Calculated properties

monoclinic Ag5BiSe6 (C2/m) by HSE06 => calculated E_g 0.0 eV
ScB3O6 (C2) by r²SCAN => calculated E_g 4.8 eV
triclinic BaSi7P10 (P1) by GW (G₀W₀@r2SCAN) => calculated E_g 1.5 eV
Ca2Al2Hf2O9 (Pbcn) by HSE06 => calculated E_g 6.8 eV
triclinic C14H8Mn2MoN12 (P-1) by HSE06 => calculated E_g 3.4 eV
tetragonal Ba3SrB24 (P4/mmm) by r²SCAN => calculated E_g 0.0 eV
rhombohedral NiSi(BO3)2 (R-3) by HSE06 => calculated E_g 5.8 eV
triclinic C17H15ClO2S (P-1) by HSE06 => calculated E_g 4.2 eV
monoclinic KCeI4 (C2/m) by HSE06 => calculated E_g 3.4 eV
tetradymite-type Sb2Te2Se (R-3m) by GW (G₀W₀@HSE06) => calculated E_g 0.4 eV [lab value: band gap = 0.34 eV (296 K, optical transmission)]
tetragonal CeTcPO (P4/nmm) by HSE06 => calculated E_g 0.0 eV
TlRa2SbO6 (Fm-3m) by r²SCAN => calculated E_g 0.0 eV
tetragonal Sc6RuPd (I4/mmm) by r²SCAN => calculated E_g 0.0 eV
tetragonal Rh2ZrSn (I4/mmm) by r²SCAN => calculated E_g 0.0 eV
Cs2VI2Br4 (I4/mmm) by r2SCAN+U+rVV10 => calculated E_g 0.3 eV
monoclinic Ba2YAg5S6 (C2/m) by HSE06 => calculated E_g 2.2 eV
monoclinic Fr2GeSe4 (C2/m) by r2SCAN+rVV10 => calculated E_g 2.0 eV
RhAs2 (P21/c) by HSE06 => calculated E_g 0.7 eV [lab value: optical gap = 1.15 eV (300 K, direct)]
PrCo9Si4 (I4/mcm) by r²SCAN (remark: 4f levels left out) => calculated E_g 0.0 eV
C20H6F12O12S4 (P-1) by HSE06 => calculated E_g 3.1 eV
BaP8 (P-1) by HSE06 => calculated E_g 1.4 eV
LaSiF7 (P21/c) by HSE06 => calculated E_g 9.9 eV
CsNa(NH2)2 (P3221) by r²SCAN => calculated E_g 2.5 eV
orthorhombic PtI2Cl2 (Cmmm) by HSE06 => calculated E_g 1.2 eV